{"compound": "ZrWGeSi3", "space_group": "Amm2", "method": "DFT (LDA)", "calculated VBM–CBM gap [eV]": 0.00}
{"compound": "AlGa3O6", "space_group": "R3", "system": "+2% biaxial strain in the (0001) plane, other dimensions held", "method": "PBE+D3", "calculated VBM–CBM gap [eV]": 2.59, "experiment": "Al0.5Ga1.5O3 (alloy, monoclinic beta, C2/m): band gap = 5.15 eV (film, XPS energy loss onset)"}
{"compound": "orthorhombic CoLaO₂Te", "space_group": "#25", "method": "LDA+U", "calculated VBM–CBM gap [eV]": 0.00}
{"compound": "rhombohedral Sb₈Te₉", "space_group": "#166", "system": "uniaxial [11-20] strain of +2%", "method": "PBE+D3(BJ)", "calculated VBM–CBM gap [eV]": 0.00}
{"compound": "YAH (AlYO₃)", "system": "+1.5% biaxial strain parallel to (11-20)", "method": "DFT-PBEsol", "calculated VBM–CBM gap [eV]": 3.37}
{"compound": "BaPbZr2O6", "space_group": "Amm2", "system": "-2.4% biaxial strain in the (001) plane", "method": "HSE06@PBE", "calculated VBM–CBM gap [eV]": 5.08}
{"compound": "alpha-cristobalite-like CO₂", "space_group": "#92", "method": "revPBE", "calculated VBM–CBM gap [eV]": 6.39}
{"compound": "tetragonal WO₃", "space_group": "#129", "method": "LAK", "calculated VBM–CBM gap [eV]": 1.11, "experiment": "WO3 (phase not stated): band gap = 2.8 eV (orthorhombic)"}